With GGA-PBEsol, we obtain for SrGeCO [R3m, rhombohedral] a volume of 18.2 Å³/atom.
Calculations on BaCuSeF [P4/nmm, tetragonal] with WC (remark: without LO-TO splitting) yield a top optical phonon of 287 cm-1.
With PBE+D3(BJ), we obtain for Bi2Te3-type indium sesquitelluride [R-3m, rhombohedral] (using the Sb2Te3 cell parameters) a mean distance to the nearest neighbour of 2.960 Å and a mean distance from the In site to its 6 nearest neighbours of 3.037 Å.
With B3LYP, we obtain for Au5HCl4 [I4/mmm, tetragonal] a calculated band gap of 1.23 eV.
Calculations on SnCd3Se2Te2 [P4mm, tetragonal] with optB88-vdW (remark: doubtful: it includes the strain energy of another functional's geometry) yield an energy of formation of -0.38 eV/atom.
Calculations on CdHgSeTe [R3m] with HSE06+D3(BJ) yield a calculated band gap of 0.30 eV.
Calculations on Sn3S4Se2 [P-3m1, trigonal] with PBE+D3(BJ) yield a hole mass (harmonic mean over directions) of 0.585 m_e.
With HSE03, we obtain for bismuth antimonide [Fm-3m, cubic] a calculated band gap of 0.00 eV.
With LDA, we obtain for GeSi3C3Sn [P3m1, trigonal] (external pressure of 3 GPa) a calculated band gap of 0.00 eV.
With LAK, we obtain for YBi2 [Cmce, orthorhombic] an energy of formation of -0.45 eV/atom.
Calculations on TlYS2 [R-3m, rhombohedral] with GGA-PBE yield a volume of 26.5 Å³/atom.
With optB88-vdW, we obtain for WMoGeSi3 [Amm2] (-2.25% uniaxial strain along [010], other dimensions held) (remark: doubtful) a density of states within about 0.2 eV of the Fermi level of 0.120 states/eV per atom.
Calculations on vanadium(IV) selenide [P-3m1, trigonal] with PBE+D3(BJ) (remark: not the ground state) yield a volume of 18.8 Å³/atom.
With MACE-MPA-0 (machine-learned potential), we obtain for Ti2SiGe [C2/m, monoclinic] (-1.2% equibiaxial strain in (010)) a volume of 15.2 Å³/atom.
Calculations on YPdGa2 [Cmmm, orthorhombic] with PET-OMAD-S (machine-learned potential) yield a lowest optical phonon at the zone centre (negative if imaginary) of 54.83 cm⁻¹.
Calculations on hafnium(IV) silicate [F-43m, cubic] with RPBE yield a volume of 23.8 Å³/atom. Experimentally, HfSiO4 (I41/amd) has a volume of 10.73 Å³/atom (diffraction).